Simulation summary

We ran PBE on tetragonal ordered Hf0.5Ti0.5SiO4 in I-4m2, #119 (at the lattice parameters of HfZrSi2O8) (remark: without LO-TO splitting) and found that its highest zone-center phonon frequency is 955 cm-1.

In the lab, unstrained Ta2O5 (Pmmm) shows a volume of 12.73 Å³/atom (diffraction). We ran PBEsol on Ta2O5 in Cmmm (+2.4% biaxial strain in the (010) plane) and found that its volume is 14.3 Å³/atom.

When trigonal K2Ge2CS in P3m1, #156 is calculated with SevenNet-l3i5 (machine-learned potential) (remark: without LO-TO splitting), the highest zone-center phonon frequency is 528 cm-1.

As measured, Mn (I-43m) has a bulk modulus of 118 GPa (293 K). When cubic Mn in Im-3m, #229 is calculated with PBE, the bulk modulus is 280 GPa.